Simulation summary

## Sn₃Pd₅Ba [Cmcm, No. 63]
DFT-r2SCAN results
calculated band gap: 0.00 eV

## Ti₂SrBaOSe₂F₂ [I4mm, No. 107]
DFT-HSE06 results
calculated band gap: 0.47 eV

## YPdAu2 [Fmmm]
DFT-r2SCAN results
calculated band gap: 0.00 eV

## FeMgAgLaO₆ [Pc, No. 7]
DFT-HSE06 results
calculated band gap: 1.37 eV

## Sn₂InLiBr₆ [R3, No. 146]
r2SCAN+rVV10 results
calculated band gap: 2.00 eV

## C₁₅H₁₃BrO₄ [P1̄, No. 2]
DFT-HSE06 results
calculated band gap: 4.89 eV

## YNa₂CsCl₆ [R3, No. 146]
DFT-HSE06 results
calculated band gap: 6.57 eV

## Rh2Pt6Sn [P42/mnm]
DFT-HSE06 results
calculated band gap: 0.00 eV

## LuNa₃Cl₆ [R3̄, No. 148]
DFT-HSE06 results
calculated band gap: 6.94 eV

## beta-gallium(II) sulfide [P6₃/mmc, No. 194]
GW (G₀W₀@r2SCAN) results
calculated band gap: 2.76 eV
expt.: band gap 2.62 eV (beta, hexagonal layered, single crystal, 10 K, optical transmission)

## AlCoMg₃₀O₃₂ [P4/mmm, No. 123]
DFT-HSE06 results
calculated band gap: 2.63 eV

## Ce5CmN6 [C2/m]
DFT-HSE06 results
calculated band gap: 0.00 eV

## strontium peroxide (SrO₂) [C2/c, No. 15]
DFT-HSE06 results
calculated band gap: 5.10 eV

## Sr2CuZn5 [Cmcm]
DFT-r2SCAN results
calculated band gap: 0.00 eV

## BaMn2N3 [Cmcm]
DFT-HSE06 results
calculated band gap: 0.00 eV

## ZrLa₄N₄ [R3̄m, No. 166]
DFT-HSE06 results
calculated band gap: 0.00 eV

## C₄H₆Cl₄Cu₄N₄ [P2₁/c, No. 14]
r2SCAN+rVV10 results
calculated band gap: 0.48 eV

## Fe₄MgP₁₂ [Im3̄, No. 204]
DFT-r2SCAN results
calculated band gap: 0.00 eV

## CuRb₂P [Cmcm, No. 63]
DFT-HSE06 results
calculated band gap: 1.88 eV

## Ba8RhPdPt2 [Cmmm]
DFT-r2SCAN results
calculated band gap: 0.00 eV

## Sn₂CdMgAs₄ [I4̄, No. 82]
GW (G₀W₀@r2SCAN) results
calculated band gap: 0.90 eV

## W₃CsCl₉ [P3̄, No. 147]
DFT-HSE06 results
calculated band gap: 1.40 eV

## W3Te2Se2S2 [P3m1]
DFT-HSE06 results
calculated band gap: 0.18 eV

## VSbF₂ [C2/m, No. 12]
DFT-HSE06 results
calculated band gap: 0.00 eV